ordered PtS0.5SeTe0.5 [P3m1] / PBE+D3(BJ) / a-axis lattice constant: 3.806 Å / lattice parameter c: 9.591 Å / theoretical density: 9.768 g/cc / mean distance to the closest neighbouring atom: 2.532 Å / average interlayer spacing: 9.591 Å
CoNiSi4 [P4/mmm], (101) surface, film 9.2 angstroms in thickness / PBEsol / surface formation energy: 1.52 J/m2
Ga3PAs2 [Cm], substitutional Cd impurity at the Ga site (Cd_Ga) (site 3 of 4), x_Cd = 5.56% / r2SCAN / a-axis lattice constant: 6.892 Å / b: 11.85 Å / lattice parameter c: 6.906 Å / average distance from the dopant site to its 4 nearest neighbors: 2.558 Å / relative change in mean atomic volume: 1.142 %
B2 MnZn [Pm-3m], substitutional Al impurity at the Zn site (Al_Zn), on 1 of 16 sublattice sites / PBE / ΔE_sub: -0.18 eV
Ga2AsP [Cm], (010) surface, 17.6 Å film / PBEsol / ionization potential: 5.03 eV
titanium nitride, (110) surface, film 5.9 angstroms in thickness / revPBE / density of states N(E) averaged over approximately EF ± 0.2 eV: 0.554 states/eV per atom
rock-salt cesium chloride / PBE / average volume per atom: 44.1 Å3/atom; vs lab value: volume = 43.24 Å³/atom (diffraction)
TiGe3O8 [C2/m], substitutional N impurity at the O site (N_O) (site 2 of 3), x_N = 12.5% / HSE06 (remark: doubtful) / calculated widest band gap in the vicinity of the Fermi level: 2.893 eV